- ZnHgSTe (space group R3m, No. 160): GGA-PBE cell length a 4.309 Å, c-axis length 20.91 Å
- ordered InSe$_{0.5}$S$_{0.5}$ (space group P3m1, No. 156), Cd at the In position (site 3 of 4), site fraction 1/16: PBE+D3(BJ) cell length a 3.978 Å, c-axis length 16.03 Å, average distance from the impurity site to the 4 nearest atoms 2.669 Å, relative variation of the volume per atom -0.907 %
- ScCl$_{3}$ (space group R$\bar{3}$, No. 148): r²SCAN+D3(BJ) cell length a 6.350 Å, c-axis length 17.55 Å; vs observed: a = 6.378, c = 17.79 Å (293 K, diffraction)
- chalcopyrite ZnSnAs$_{2}$: GGA-PBEsol cell length a 5.845 Å, c-axis length 11.75 Å, mass per unit volume 5.527 g/cm³, nearest-neighbor distance averaged over all atoms 2.495 Å, shortest interatomic distance 2.452 Å; vs observed: a = 5.852 Å, density = 5.53 g/cm³ (chalcopyrite, pycnometric)
- Ru, thin (0001)-oriented layer, slab thickness of about 8 Å: GGA-PBEsol cell length a 2.691 Å, nearest-neighbor distance averaged over all atoms 2.567 Å, z$_{max}$ − z$_{min}$ of the atomic positions 6.219 Å
- ordered In$_{0.25}$Ga$_{0.75}$Se (space group Cm, No. 8): PBE+D3(BJ) cell length a 16.26 Å, unit-cell parameter b 3.834 Å, c-axis length 6.652 Å, mass per unit volume 5.173 g/cm³, nearest-neighbor distance averaged over all atoms 2.492 Å, β (conventional cell) 97.98 degrees
- MgCdZn$_{2}$S$_{4}$ (space group R3m, No. 160), P at the S position (next to 1 Mg and 3 Zn), with 6.25% phosphorus: GGA-PBE cell length a 3.961 Å, c-axis length 39.50 Å, average distance from the impurity site to the 4 nearest atoms 2.411 Å, relative variation of the volume per atom 0.200 %
- ordered AlP$_{0.5}$As$_{0.5}$ (space group R3m, No. 160), Se at the As position, +1.5% biaxial strain in the (0001) plane (cubic {111}), 1 in 7 substituted: GGA-PBEsol cell length a 4.001 Å, c-axis length 19.08 Å, average distance from the impurity site to the 4 nearest atoms 2.541 Å, relative variation of the volume per atom -0.339 %
- Sr2H3NO6 (space group P-62m): GGA-PBEsol cell length a 6.573 Å, c-axis length 3.529 Å, mass per unit volume 3.625 g/cm³, nearest-neighbor distance averaged over all atoms 1.345 Å, avg. distance from Sr to its 15 NNs 2.754 Å; vs observed: a = 6.604, c = 3.558 Å (293 K, diffraction)
- Cs$_{2}$NO$_{8}$I (space group I$\bar{4}$m2, No. 119): GGA-PBE cell length a 5.913 Å, mass per unit volume 3.350 g/cm³, nearest-neighbor distance averaged over all atoms 1.873 Å, avg. distance from Cs to its 4 NNs 3.282 Å
- Na$_{2}$CoRuO$_{4}$ (space group C2/m, No. 12): GGA-PBE cell length a 10.95 Å, unit-cell parameter b 3.028 Å, c-axis length 5.298 Å, mass per unit volume 5.173 g/cm³, nearest-neighbor distance averaged over all atoms 2.132 Å, β (conventional cell) 99.34 degrees
- GaAl$_{2}$Sb$_{3}$ (space group Cm, No. 8): GGA-PBE cell length a 7.615 Å, unit-cell parameter b 13.22 Å, c-axis length 4.400 Å
- zincblende ZnS (space group F$\bar{4}$3m, No. 216), As at the S position, site fraction 1/16: GGA-PBEsol cell length a 5.374 Å, average distance from the impurity site to the 4 nearest atoms 2.372 Å, relative variation of the volume per atom 0.906 %
- SnPbSSe (space group R3m, No. 160): GGA-PBEsol cell length a 4.182 Å, c-axis length 20.48 Å
- In3PSb2 (space group P3m1), Pb substituting for In (next to 4 Sb), 1 in 12: r²SCAN cell length a 4.503 Å, c-axis length 11.10 Å, average distance from the impurity site to the 4 nearest atoms 2.925 Å, relative variation of the volume per atom 1.684 %
- Cu2ZnSnS4 (space group I-42m), In substituting for Sn, 1 in 4: GGA-PBEsol cell length a 5.370 Å, c-axis length 10.81 Å, average distance from the impurity site to the 4 nearest atoms 2.461 Å, relative variation of the volume per atom -0.111 %
- Cu$_{3}$In$_{2}$AlO$_{6}$ (space group C2/m, No. 12): GGA-PBE cell length a 5.541 Å, unit-cell parameter b 9.617 Å, c-axis length 6.075 Å, mass per unit volume 5.857 g/cm³, nearest-neighbor distance averaged over all atoms 1.926 Å, β (conventional cell) 107.9 degrees
- Li4SrN2 (space group I41/amd): GGA-PBEsol cell length a 3.782 Å, c-axis length 26.68 Å, mass per unit volume 2.495 g/cm³, nearest-neighbor distance averaged over all atoms 2.054 Å, shortest interatomic distance 1.894 Å; vs observed: a = 3.822, c = 27.042 Å (tetragonal Li4SrN2 type, X-ray diffraction)
- GeSi5 (space group I-4m2), As substituting for Si (site 1 of 3), 1 in 25: GGA-PBEsol cell length a 3.873 Å, c-axis length 16.46 Å, average distance from the impurity site to the 4 nearest atoms 2.454 Å, relative variation of the volume per atom 0.112 %
- TiSnS$_{3}$Se (space group P3m1, No. 156): PBE+D3(BJ) cell length a 3.556 Å, c-axis length 11.55 Å
- Ru$_{3}$IrO$_{8}$ (space group P2/m, No. 10), N at the O position (site 4 of 4), with 12.5% nitrogen: DFT-LDA cell length a 4.435 Å, unit-cell parameter b 3.073 Å, c-axis length 8.917 Å, average distance from the impurity site to the 3 nearest atoms 1.899 Å, relative variation of the volume per atom 0.307 %
- ordered Si$_{1.5}$Ge$_{1.5}$N$_{4}$ (space group Pm, No. 6), Ce at the Si position (site 3 of 3), site fraction 1/6: GGA-PBEsol cell length a 7.908 Å, unit-cell parameter b 3.084 Å, c-axis length 8.078 Å, average distance from the impurity site to the 4 nearest atoms 2.138 Å, relative variation of the volume per atom 5.899 %
- TiNb$_{2}$CN$_{2}$ (space group Imm2, No. 44): GGA-PBEsol cell length a 3.065 Å, unit-cell parameter b 4.337 Å, c-axis length 9.299 Å, mass per unit volume 7.355 g/cm³, nearest-neighbor distance averaged over all atoms 2.145 Å, shortest interatomic distance 2.094 Å
- Al3InSb2As2 (space group Pmm2): GGA-PBEsol cell length a 4.246 Å, unit-cell parameter b 4.267 Å, c-axis length 12.03 Å